Formula; Symmetry; System; Method; Remark; Result; experimental value
ordered W0.75Mo0.25O3; P4, tetragonal; -; MACE-MPA-0 (machine-learned potential); -; mean atomic volume 14.4 Å³/atom; -
ZnSe; -; nanosheet; PW91; -; computed band gap Eg 0.17 eV; -
HfCrCN; P3m1; on the lattice of HfMoCN; rSCAN; doubtful; "DOS within ~0.2 eV of EF 0.471 states/eV per atom; average electron speed at the Fermi level 2.874 10⁵ m/s"; -
Ga4Al2PAs5; Cm; -1.5% biaxial strain in the (100) plane; PET-OMat-S (machine-learned potential); -; "E_strain 5.070 meV atom⁻¹; average of the two in-plane principal stresses (tension taken as positive) -2.372 GPa"; -
Mn2CrSO7; P21, monoclinic; -; PBE+U; -; "unit-cell edge length a 5.367 Å; lattice parameter b 8.688 Å; lattice parameter c 6.936 Å; interaxial angle β in the conventional cell 98.90 °"; -
cubic SrCl2; -; -; r2SCAN+D3(BJ)-ATM; -; mean atomic volume 28.1 Å³/atom; volume = 28.23 Å³/atom (diffraction)
zinc-blende CdS; F-43m; -; SevenNet-l3i5+D3(BJ) (machine-learned potential); -; heat of formation -0.68 eV per atom; formation enthalpy = -147.6 kJ/mol (powder, 298 K, oxide melt drop solution calorimetry)
ordered CdS0.8Te0.2; I4/m, tetragonal; -; PBEsol; -; heat of formation -0.46 eV per atom; -
cubic CsPbCl3; Pm-3m, cubic; -; PBEsol; -; "calculated density 4.192 g/cc; average nearest-neighbor distance 3.039 Å; unit-cell edge length a 5.613 Å; average Cl-site bond length (2 nearest neighbors) 2.807 Å"; density = 4.168 g/cm³ (cubic perovskite, 323 K, X-ray density), a = 5.605 Å (diffraction)
IrAgGa6; P-6m2, hexagonal; at 4 GPa; PBEsol; -; DOS within ~0.2 eV of EF 0.386 states/eV per atom; -
La2CoAlO6; P4/mmm, tetragonal; -; PBE; -; "DOS within ~0.2 eV of EF 0.346 states/eV per atom; spin polarization near EF -73.50 %"; -
Li2Sn2O5; Ccc2; +1.5% uniaxial strain along [010]; HSE06@PBE; -; computed band gap Eg 3.54 eV; -
ScBa2Ag3O7; Pmmm, orthorhombic; at 8 GPa; PET-OMat-S (machine-learned potential); -; mean atomic volume 14.4 Å³/atom; -
ZnSiO3; Ibam, orthorhombic; -; PBEsol; -; mean atomic volume 14.1 Å³/atom; ZnSiO3 (C2/c): volume = 11.05 Å³/atom (diffraction)
Cd3Pb2SiCl18; -; nanosheet; PBEsol; -; EA 6.12 eV; -
Ag3CuNi2Sn2; P-4m2; +1.6% biaxial strain in the (001) plane, other dimensions held; SevenNet-0 (machine-learned potential); -; "E_strain 5.003 meV atom⁻¹; average of the two in-plane principal stresses (tension taken as positive) 2.917 GPa"; -
Sn4ZnSe5; I4/mmm, tetragonal; -; LDA; -; mean atomic volume 24.4 Å³/atom; -
Sr2ZrSnO6; C2/m, monoclinic; -; SevenNet-0 (machine-learned potential); -; bulk elastic modulus 146 GPa; -
NaAg3S2; Fd-3m, cubic; -; HSE06@PBE; -; computed direct gap Eg,dir 2.106 eV; -
MgZn4O5; Imm2; -; r2SCAN; doubtful; reciprocal of the direction-averaged inverse hole effective mass 0.706 mₑ; -
Hf2CN; C2/m, monoclinic; C2/m order; SevenNet-l3i5 (machine-learned potential); -; heat of formation -1.45 eV per atom; -
Ga4AlP2As3; R3m; -2.25% biaxial strain in the (0001) plane; rSCAN; -; computed direct gap Eg,dir 1.532 eV; -
BaN2; C2/c, monoclinic; -1.2% uniaxial strain along [100]; r2SCAN; -; mean atomic volume 18.4 Å³/atom; unstrained BaN2 (C2/c): volume = 18.37 Å³/atom (295 K, diffraction)
Cs2Mn3HfF12; R-3m, rhombohedral; -; r2SCAN; -; maximum spin magnetic moment on a single atom 4.620 μB; -
anatase HfO2; I41/amd; -; PBE0; -; computed direct gap Eg,dir 7.204 eV; HfO2 (phase not stated): smallest direct gap = 5.9 eV
HfTa3O8; C2/m, monoclinic; -; SevenNet-l3i5 (machine-learned potential); -; lowest optical phonon frequency at Γ (imaginary shown as negative) -133.4 cm-1; -
Ge2Sb2S5; -; nanosheet; HSE06; -; EA 4.78 eV; -
NaY2FeO6; R-3, rhombohedral; +3% uniaxial strain along [0001], other dimensions held; HSE06; -; maximum spin magnetic moment on a single atom 2.721 μB; -
CdZnSnO4; Imma, orthorhombic; -3% uniaxial strain along [100]; PBEsol; -; "unit-cell edge length a 5.986 Å; lattice parameter b 6.439 Å; lattice parameter c 9.196 Å; calculated density 6.755 g/cc; average nearest-neighbor distance 2.048 Å; shortest Zn–X distance (X in the first shell) 1.976 Å"; -
NbS2; -; nanosheet; MS2; -; DOS within ~0.2 eV of EF 0.845 states/eV per atom; -
CdCl2; R-3m, rhombohedral; +4.5% biaxial strain in the (0001) plane; LDA; -; mean atomic volume 24.1 Å³/atom; unstrained CdCl2 (R-3m): volume = 24.94 Å³/atom (diffraction)
TiO2; C2221; -; PBE; without LO-TO splitting; highest Γ-point phonon frequency 981 cm-1; TiO2 (rutile, P42/mnm): highest zone-centre phonon = 826 cm⁻¹ (single crystal, B2g mode)